Calculated properties

According to MACE-MPA-0 (machine-learned potential), TlIn [Imma, orthorhombic] has a V/N of 29.4 Å³ per atom.
According to DFT-PBE, the (111) facet of antifluorite K2Se (film 8.6 angstroms in thickness) (remark: doubtful: it includes the strain energy of another functional's geometry) has a γ_surf of 0.12 J m⁻².
At the DFT-PBE level, a neutral Ge vacancy (VGe) (site 2 of 4) in Sn2Si5Ge7 [Imm2, orthorhombic] (28-atom supercell, referenced to the pure elements) (remark: doubtful: it includes the strain energy of another functional's geometry) shows an energy of formation of 1.27 eV.
At the PET-OMAD-S+D3(BJ) (machine-learned potential) level, an In atom occupying a Ga lattice site (InGa) (site 2 of 2) in GaAl2N3 [P3m1, trigonal] (1-in-8 replacement) shows a ΔE_sub of 1.87 eV.
According to PET-OMat-S (machine-learned potential), w-InN has a V/N of 16.1 Å³ per atom. Measurements on it find a volume of 15.39 Å³/atom (diffraction).
According to DFT-PBEsol, the (11-20) facet of ZrMoP2 [P-6m2, hexagonal] (film 4.9 angstroms in thickness) has an avg. NN distance rNN of 2.447 Å, a height difference between the highest and lowest nuclei in the film of 3.451 Å and a separation of the closest pair of atoms of 2.275 Å.
At the DFT-PBEsol level, PdCd2Al [Pm, monoclinic] shows an average distance from Cd to its 10 nearest neighbors of 2.948 Å.
According to DFT-PBE, Fe substituting for Al (next to 8 Ni and 4 Pt) in Pt3Ni3Al2 [Pmmm] (under +2.4% of biaxial strain in the (001) plane, 12.5% Fe) has an average DOS within approximately ±0.4 eV of the Fermi level of 0.752 states/eV per atom, a spin polarisation in the vicinity of the Fermi level of -30.92 %, a total magnetic moment per cell of 9.606 Bohr magnetons and a maximum spin magnetic moment on a single atom of 3.081 Bohr magnetons.
According to DFT-r2SCAN, MnFeNi [I4mm, tetragonal] has an average DOS within approximately ±0.4 eV of the Fermi level of 0.649 states/eV per atom and a maximum spin magnetic moment on a single atom of 3.260 Bohr magnetons.
At the DFT-PBEsol level, the (110) surface of Ti5Te2Se2 [C2/m] (13.4 Å film) shows an average DOS within approximately ±0.2 eV of the Fermi level of 0.949 states/eV per atom.
According to DFT (LDA), the (111) facet of cubic BaCl2 (film 4.3 angstroms in thickness) (remark: doubtful: it includes the strain energy of another functional's geometry) has a γ_surf of 0.36 J m⁻².
According to DFT-PBE, neutral antisite Si on the Ge sublattice (SiGe) (site 3 of 5) in ordered Si0.5Ge0.5 [Cm, monoclinic] (supercell size: 30 atoms, chemical potential limit: Si-rich) (remark: doubtful: it includes the strain energy of another functional's geometry) has an energy of formation of 0.01 eV.